Computed values

Ti-Mn-Fe-Pt compound TiMnFePt (space group F-43m), biaxial ε∥ = +0.75%, (001) plane
functional: rVV10
density of states within about 0.2 eV of the Fermi energy: 0.499 states/eV per atom
mean Fermi speed: 2.939 10⁵ m/s
near-EF spin polarization: 45.62 %
maximum local spin moment: 3.366 μB
MAE per atom (> 0 for easy axis): -0.012 meV per atom
magneto-crystalline anisotropy energy (MAE) per volume (positive values favour an easy axis): -0.131 MJ/m³

UNTe (space group P4/nmm)
functional: rVV10
density of states within about 0.2 eV of the Fermi energy: 1.362 states/eV per atom
near-EF spin polarization: 97.16 %
maximum local spin moment: 1.201 μB

Hf2Ir2Co2ZnIn (space group P-4m2)
functional: MS0
E_form: -0.6 eV/atom

ZnCdHg4Se2Te4 (space group C2)
functional: MACE-MPA-0+D3(BJ) (machine-learned potential)
remark: doubtful: it relaxed to a cell whose proportions differ from the given one's by over 8%
E_form: -0.2 eV/atom

LaPdCuZn (space group R3m)
functional: r2SCAN
E_form: -0.5 eV/atom

W2AlC (tungsten aluminum carbide) (space group P63/mmc)
functional: WC
density of states within about 0.2 eV of the Fermi energy: 0.623 states/eV per atom

LaSn2BiO6 (lanthanum tin bismuth oxide) (space group R-3), +1% [11-20] uniaxial strain
functional: PET-OMAD-S (machine-learned potential)
volume: 16 Å3/atom

Mg-Mn-Pt compound MgMn2Pt9 (space group P4/mmm)
functional: PBEsol
lowest Γ-point phonon frequency excluding acoustic modes (imaginary reported as negative): 62.95 cm^-1

Mg-Ta-Ni compound MgTaNi2 (space group P4/mmm)
functional: HSEsol
calculated energy gap: 0.0 eV

CoTa2O6 (cobalt tantalum oxide) (space group P42/mnm)
functional: PBE0
net spin moment: 0.3 μB/atom

SrPbW2Se8 (space group I-4)
functional: HSE06
remark: doubtful: two programs disagree under PBEsol
electron effective mass: 1.44 mₑ

C49 HfGe2, -1% [001] uniaxial strain
functional: PBEsol
volume: 17 Å3/atom
lab value: unstrained HfGe2 (Cmcm): volume = 18.03 Å³/atom (diffraction)

Y2CuAgSe4 (yttrium copper silver selenide) (space group Pm), biaxial ε∥ = +2.4%, (001) plane
functional: MACE-MPA-0 (machine-learned potential)
E_strain: 8.376 meV per atom
half-trace of the in-plane stress tensor (compression negative): 2.137 GPa

Hf-Pd-Cu compound HfPd2Cu (space group Pmmn)
functional: PBEsol
density of states within about 0.2 eV of the Fermi energy: 0.400 states/eV per atom
energy relative to the I4/mmm phase: 15.64 meV per atom

Sc-Co-Zn compound ScCoZn (space group Imma), biaxial ε∥ = +2%, (100) plane
functional: AM05
density of states within about 0.2 eV of the Fermi energy: 0.681 states/eV per atom

Pb5HgS4Se2 (space group P-6m2)
functional: HSE06
E_form: -0.4 eV/atom

Mo-Cu compound MoCu (space group Pnma)
functional: HSE06
remark: doubtful: it includes the strain energy of another functional's geometry
energy relative to the Pmma phase: 9.38 meV per atom

URh2Ge2 (uranium rhodium germanide) (space group I4/mmm), +2.4% [100] uniaxial strain, lateral dimensions fixed
functional: r2SCAN
density of states within about 0.4 eV of the Fermi energy: 0.835 states/eV per atom
near-EF spin polarization: 26.15 %
maximum local spin moment: 2.630 μB
E_strain: -6.103 meV per atom
applied uniaxial stress (σ > 0 for tension): 4.520 GPa

Ag2AlBO4 (space group I-4)
functional: TPSS
remark: doubtful: it includes the strain energy of another functional's geometry
E_form: -1.7 eV/atom

Ir3Si2 (space group P-3m1), +2% biaxial strain in the (0001) plane
functional: LDA
density of states within about 0.2 eV of the Fermi energy: 0.204 states/eV per atom
E_strain: 12.40 meV per atom
half-trace of the in-plane stress tensor (compression negative): 7.312 GPa

Ag2FeCuP2O8 (space group P-4), +3% [001] uniaxial strain
functional: optPBE-vdW
net spin moment: 0.3 μB/atom

AgCuBr6 (silver copper bromide) (space group R-3)
functional: PBEsol
E_form: -0.2 eV/atom

Sc4STe5 (space group C2/m)
functional: HSE06
density of states within about 0.2 eV of the Fermi energy: 0.094 states/eV per atom

Hf2MnSe3S3 (space group Cm), at the lattice parameters of Ti2MnSe3S3
functional: LDA
density of states within about 0.2 eV of the Fermi energy: 0.230 states/eV per atom
near-EF spin polarization: -36.92 %
maximum local spin moment: 2.777 μB

AgIrS2 (silver iridium sulfide) (space group P-3m1)
functional: vdW-DF-cx
calculated Eg^dir: 0.625 eV

MgCu5S5Se (space group P3m1)
functional: SevenNet-l3i5 (machine-learned potential)
E_form: -0.4 eV/atom

Ta-Nb-Fe compound Ta3Nb2Fe (space group Cmmm), (010)-layered antiferromagnetic order
functional: HSE06
net spin moment: 0.0 μB/atom

Lu-Ir-Co compound Lu2IrCo (space group P4/mmm)
functional: r2SCAN+SOC
calculated energy gap: 0.0 eV

Rb2PdSSe (space group Imm2)
functional: r2SCANh
calculated energy gap: 1.9 eV

Se (space group C2221), -2% [010] uniaxial strain
functional: HSE12
calculated Eg^dir: 2.355 eV
hole conductivity effective mass (directional harmonic mean): 0.829 mₑ
lab value: unstrained Se (P3221): smallest direct gap = 1.95 eV (at an unstated temperature); unstrained Se (trigonal, P3121): hole mass = 1.4 m_e (density-of-states)

CoTi2O4 (cobalt titanium oxide) (space group Fd-3m)
functional: PBEsol
calculated energy gap: 0.0 eV

Ba5V5O14 (barium vanadium oxide) (space group P-3m1), biaxial ε∥ = +1.5%, (0001) plane
functional: PBEsol
density of states within about 0.4 eV of the Fermi energy: 0.402 states/eV per atom
near-EF spin polarization: 50.98 %
maximum local spin moment: 1.128 μB